Calculated properties

## ScHf₂NbO₈ (I4̄, #82)
DFT (LDA) results
computed largest energy gap near the Fermi level: 3.121 eV
computed highest occupied to lowest unoccupied eigenvalue gap: 3.121 eV

## Ga₂Al₅As₇ (R3m, #160)
HSEsol results
computed largest energy gap near the Fermi level: 1.848 eV
computed highest occupied to lowest unoccupied eigenvalue gap: 1.848 eV

## Ba₂HfSe₄ (P2₁/m, #11), neutral point defect Liᵢ, 28-atom host supercell
DFT (LDA) results
computed largest energy gap near the Fermi level: 2.011 eV
computed highest occupied to lowest unoccupied eigenvalue gap: 0.000 eV

## B₄PAs₂Sb (R3m, #160), point defect Si_B (next to 4 As), site fraction 1/16
optB88-vdW results
computed largest energy gap near the Fermi level: 0.491 eV
computed highest occupied to lowest unoccupied eigenvalue gap: 0.000 eV

## CdZn3Se4 (Pmm2)
DD-RSH-CAM results
computed largest energy gap near the Fermi level: 2.540 eV
computed highest occupied to lowest unoccupied eigenvalue gap: 2.540 eV
measured: CdZn3Se4 (alloy, F-43m): band gap 2.46 eV (film, 15 K, photoluminescence)

## SrCaHgP₂ (Cmc2₁, #36), neutral point defect Hg_Ca, 30-atom host supercell
DFT-HSE06 results
computed largest energy gap near the Fermi level: 1.104 eV
computed highest occupied to lowest unoccupied eigenvalue gap: 1.104 eV

## Sr₃Al₂P₄ (C2/c, #15), point defect Ge_P (site 1 of 2), site fraction 1/16
r2SCAN+D3(BJ)-ATM results
computed largest energy gap near the Fermi level: 1.034 eV
computed highest occupied to lowest unoccupied eigenvalue gap: 0.260 eV

## Ag₃PSe₄ (Pmn2₁, #31), point defect Sn_Ag (site 1 of 2), Sn doping level: 16.7%
mBEEF results
computed largest energy gap near the Fermi level: 0.830 eV
computed highest occupied to lowest unoccupied eigenvalue gap: 0.000 eV

## Hf₂ZrTiAsS₇ (P1, #1), near configuration
HSE06+D3(BJ) results
computed largest energy gap near the Fermi level: 0.462 eV
computed highest occupied to lowest unoccupied eigenvalue gap: 0.462 eV

## Ruddlesden–Popper K₂SrTa₂O₇, neutral point defect V_O (site 3 of 3), 24-atom host supercell
M06-SX results
computed largest energy gap near the Fermi level: 2.952 eV
computed highest occupied to lowest unoccupied eigenvalue gap: 0.333 eV
M_tot per cell: 0.001 Bohr magnetons
maximum local spin moment: 0.003 Bohr magnetons
measured: undoped K2SrTa2O7 (I4/mmm): band gap 3.8 eV (powder, diffuse reflectance)

## InGa₅Se₅S (Cm, #8), neutral point defect V_Ga (site 2 of 5), 36-atom host supercell
HSE06+D3(BJ) results
computed largest energy gap near the Fermi level: 1.540 eV
computed highest occupied to lowest unoccupied eigenvalue gap: 0.000 eV

## Cs₁₂Pt₆CP₁₁ (P1, #1)
EV93 results
remark: doubtful
computed largest energy gap near the Fermi level: 0.376 eV

## double perovskite K₂LiAlH₆
LAK results
computed largest energy gap near the Fermi level: 3.269 eV
computed highest occupied to lowest unoccupied eigenvalue gap: 3.269 eV

## ferroelectric lithium tantalate, point defect Pt_Li, site fraction 1/8
DFT-HSE06 results
computed largest energy gap near the Fermi level: 2.578 eV
computed highest occupied to lowest unoccupied eigenvalue gap: 2.578 eV
M_tot per cell: 1 Bohr magnetons
maximum local spin moment: 0.665 Bohr magnetons
measured: undoped LiTaO3 (R3c): band gap 4.7 eV

## Sn₃Ge₃Se₅Te (P3m1, #156), neutral point defect Ge_Sn (site 2 of 3), 36-atom host supercell
N12-SX results
computed largest energy gap near the Fermi level: 0.358 eV
computed highest occupied to lowest unoccupied eigenvalue gap: 0.358 eV

## chalcopyrite CuGaTe2 (I-42d), Zn substituting for Cu, 1 in 10
DFT-PBEsol results
computed largest energy gap near the Fermi level: 0.271 eV
computed highest occupied to lowest unoccupied eigenvalue gap: 0.000 eV
measured: undoped CuGaTe2 (chalcopyrite, I-42d): band gap 1.23 eV

## La₄N₂Se₃ (C2/c, #15)
r2SCAN+D3(BJ) results
computed largest energy gap near the Fermi level: 1.916 eV
computed highest occupied to lowest unoccupied eigenvalue gap: 1.916 eV

## In₆Ga₂P₃As₅ (P1, #1), neutral point defect Ga_P (next to 2 Ga and 2 In), 32-atom host supercell
DFT-HSE06 results
computed largest energy gap near the Fermi level: 0.335 eV
computed highest occupied to lowest unoccupied eigenvalue gap: 0.000 eV

## Ga₄Al₃N₇ (Cm, #8)
HISS results
computed largest energy gap near the Fermi level: 4.860 eV
computed highest occupied to lowest unoccupied eigenvalue gap: 4.860 eV

## Tl₂ReCl₆ (Fm3̄m, #225), point defect Cd_Tl, site fraction 1/8
GW (G0W0@r2SCAN) results
remark: not the ground state; doubtful: the cell's symmetry or starting geometry may have kept it from a lower structure
computed largest energy gap near the Fermi level: 2.027 eV
computed highest occupied to lowest unoccupied eigenvalue gap: 2.027 eV

## KNaNb2O6 (Pm)
DFT-PBEsol results
computed largest energy gap near the Fermi level: 1.943 eV
computed highest occupied to lowest unoccupied eigenvalue gap: 1.943 eV

## SrCuCrS₃ (P2₁/m, #11)
r2SCAN+rVV10 results
computed largest energy gap near the Fermi level: 0.482 eV
computed highest occupied to lowest unoccupied eigenvalue gap: 0.482 eV

## MgCuInTe3 (Cm)
DFT-r2SCAN results
computed largest energy gap near the Fermi level: 0.830 eV
computed highest occupied to lowest unoccupied eigenvalue gap: 0.830 eV

## LuAlO₃ (LuAP) (Imma, #74), point defect Pb_Al, site fraction 1/8
r2SCAN0 results
computed largest energy gap near the Fermi level: 2.437 eV
computed highest occupied to lowest unoccupied eigenvalue gap: 2.083 eV
M_tot per cell: 1 Bohr magnetons
maximum local spin moment: 0.230 Bohr magnetons